DFT results

Formula, Symmetry, System, Method, Result, expt.
anatase-type zirconia, I4_1/amd, -, PBEsol, unit cell dimension a 4.000 angstrom; c-axis length 10.65 angstrom; density ρ 4.805 g/cm³; average nearest-neighbor distance 2.066 angstrom; minimum nearest-neighbour distance 2.066 angstrom, ZrO2 (phase not stated): density = 5.76 g/cm³
BaAl5O9 (barium aluminum oxide), P6_3/mmc, "sulfur substitutional on oxygen (site 1 of 3), 1 in 18", PBE, "unit cell dimension a 5.719 angstrom; c-axis length 14.16 angstrom; doped-site bond distance d_avg, averaged over the 2 nearest neighbours 2.251 angstrom; relative change in volume per atom 5.423 %", -
NbP, I41md, "Ti substituting for Nb, 1 in 18", r2SCAN, "unit cell dimension a 3.334 angstrom; c-axis length 11.45 angstrom; doped-site bond distance d_avg, averaged over the 6 nearest neighbours 2.525 angstrom; relative change in volume per atom -0.147 %", -
In2AsSb, P-4m2, "tellurium substitutional on arsenic, 1 in 8", r2SCAN, "unit cell dimension a 4.521 angstrom; c-axis length 6.367 angstrom; doped-site bond distance d_avg, averaged over the 4 nearest neighbours 2.956 angstrom; relative change in volume per atom 2.327 %", -
lacunar spinel GaNb4Se8, -, -, PBEsol, unit cell dimension a 10.36 angstrom, a = 10.42 Å (diffraction)
TaSTe, P-6m2, -, PBE+D3(BJ), unit cell dimension a 3.374 angstrom; c-axis length 13.06 angstrom, -
NbSiC2, R3m, "Bi substituting for Si, 1 in 7", PBEsol, "unit cell dimension a 3.224 angstrom; c-axis length 16.91 angstrom; doped-site bond distance d_avg, averaged over the 4 nearest neighbours 2.357 angstrom; relative change in volume per atom 4.446 %", -
MgVAs2, P63/mmc, "Au substituting for Mg, 1 in 8", PBE, "unit cell dimension a 3.539 angstrom; c-axis length 13.74 angstrom; doped-site bond distance d_avg, averaged over the 6 nearest neighbours 2.642 angstrom; relative change in volume per atom 2.275 %", -
CaMgGe2Si2, R3m, -, PBEsol, unit cell dimension a 3.840 angstrom; c-axis length 29.55 angstrom, -
Y3TiO6, P-62m, "P substituting for O (next to 2 Ti), 5.56% P", r2SCAN, "unit cell dimension a 6.905 angstrom; c-axis length 4.287 angstrom; doped-site bond distance d_avg, averaged over the 2 nearest neighbours 2.284 angstrom; relative change in volume per atom 3.433 %", -
trigonal Te, P3221, -, PBE, unit cell dimension a 4.487 angstrom; c-axis length 5.950 angstrom; density ρ 6.127 g/cm³, "a = 4.456, c = 5.921 Å (diffraction), density = 6.2 g/cm³ (A8, 293 K)"
Sr2ZrRuO6 (strontium zirconium ruthenium oxide), I4/m, "nitrogen substitutional on oxygen (6-fold site), 16.7% N", r2SCAN, "unit cell dimension a 5.653 angstrom; doped-site bond distance d_avg, averaged over the 2 nearest neighbours 2.028 angstrom; relative change in volume per atom 0.935 %", -
Bi2Te3, R-3m, -, PBE+D3(BJ), unit cell dimension a 4.387 angstrom; c-axis length 30.20 angstrom; density ρ 7.923 g/cm³; average nearest-neighbor distance 3.104 angstrom; mean interlayer distance 10.07 angstrom, "a = 4.38 Å (trigonal), density = 7.815 g/cm³ (tellurobismuthite)"
Sn3PbSe4 (tin lead selenide), Pm-3m, "indium substitutional on tin, 1 in 12", PBEsol, "unit cell dimension a 5.987 angstrom; doped-site bond distance d_avg, averaged over the 6 nearest neighbours 3.002 angstrom; relative change in volume per atom -0.357 %", -
cubic lithium zinc antimonide, -, "tin substitutional on antimony, 1 in 8", r2SCAN, "unit cell dimension a 6.337 angstrom; doped-site bond distance d_avg, averaged over the 8 nearest neighbours 2.706 angstrom; relative change in volume per atom -0.283 %", -
Ta2V3Mn, R-3m, "Ti substituting for Ta, 25% Ti", PBEsol, "unit cell dimension a 4.969 angstrom; c-axis length 11.83 angstrom; doped-site bond distance d_avg, averaged over the 16 nearest neighbours 2.914 angstrom; relative change in volume per atom -0.681 %", -
intermetallic ThAu2Al2, Cmme, -, r2SCAN, unit cell dimension a 6.210 angstrom; cell length b 6.223 angstrom; c-axis length 10.41 angstrom, -
Sc2AlN3 (scandium aluminum nitride), P4/mmm, "selenium substitutional on nitrogen (next to 2 Al and 4 Sc), 1 in 24", r2SCAN, "unit cell dimension a 3.183 angstrom; c-axis length 13.12 angstrom; doped-site bond distance d_avg, averaged over the 6 nearest neighbours 2.458 angstrom; relative change in volume per atom 5.576 %", -
Ga2PSb, P-4m2, -, PBEsol, unit cell dimension a 4.075 angstrom; c-axis length 5.795 angstrom; density ρ 5.043 g/cm³; average nearest-neighbor distance 2.458 angstrom; average bond length from Ga to its 4 closest atoms 2.503 angstrom, -
B2 RuAl, Pm-3m, -, PBEsol, unit cell dimension a 2.980 angstrom; density ρ 8.038 g/cm³; average nearest-neighbor distance 2.580 angstrom; minimum nearest-neighbour distance 2.580 angstrom, "a = 2.992 Å (diffraction), density = 7.87 g/cm³ (CsCl type (B2), theoretical density)"
Cu8SbAs3, Amm2, -, PBE, unit cell dimension a 3.865 angstrom; cell length b 7.759 angstrom; c-axis length 12.03 angstrom, -
Hf3ZrSe8 (hafnium zirconium selenide), C2/m, -, PBE+D3(BJ), unit cell dimension a 25.11 angstrom; cell length b 3.724 angstrom; c-axis length 6.437 angstrom, -
GaAl3O6, Cm, -, PBEsol, unit cell dimension a 11.95 angstrom; cell length b 2.960 angstrom; c-axis length 5.682 angstrom, -
intermetallic RuCuAl4, P4/mmm, -, PBEsol, unit cell dimension a 4.270 angstrom; c-axis length 5.391 angstrom, -
intermetallic LiHg3, P6_3/mmc, "nickel substitutional on lithium, 1 in 6", LDA, "unit cell dimension a 6.135 angstrom; c-axis length 4.652 angstrom; doped-site bond distance d_avg, averaged over the 12 nearest neighbours 2.962 angstrom; relative change in volume per atom -1.888 %", -
NbSbF, R3m, -, PBEsol, unit cell dimension a 3.044 angstrom; c-axis length 22.30 angstrom; density ρ 6.506 g/cm³; average nearest-neighbor distance 2.467 angstrom; minimum nearest-neighbour distance 2.235 angstrom, -
fcc rhodium, -, -, r2SCAN, unit cell dimension a 3.804 angstrom, a = 3.8 Å (fcc)
LiI, Fm-3m, "Br substituting for I, 1 in 16", r2SCAN, "unit cell dimension a 5.966 angstrom; doped-site bond distance d_avg, averaged over the 6 nearest neighbours 2.865 angstrom", -
InGaAs2 (indium gallium arsenide), P3m1, -, r2SCAN, unit cell dimension a 4.151 angstrom; c-axis length 13.72 angstrom, -
In3Al2As5 (indium aluminum arsenide), Imm2, -, PBEsol, unit cell dimension a 4.184 angstrom; cell length b 20.93 angstrom; c-axis length 5.904 angstrom; density ρ 4.966 g/cm³; average nearest-neighbor distance 2.519 angstrom; minimum nearest-neighbour distance 2.455 angstrom, -
ZrTiPt2Si2 (zirconium titanium platinum silicide), Pmn2_1, -, PBE, unit cell dimension a 3.873 angstrom; cell length b 6.521 angstrom; c-axis length 7.505 angstrom; density ρ 10.26 g/cm³; average nearest-neighbor distance 2.533 angstrom; minimum nearest-neighbour distance 2.438 angstrom, -
yttrium fluoride, Pm-3m, -, PBE, unit cell dimension a 4.379 angstrom; density ρ 2.885 g/cm³; average nearest-neighbor distance 2.190 angstrom; average bond length from Y to its 6 closest atoms 2.190 angstrom, YF3 (Pnma): density = 5.069 g/cm³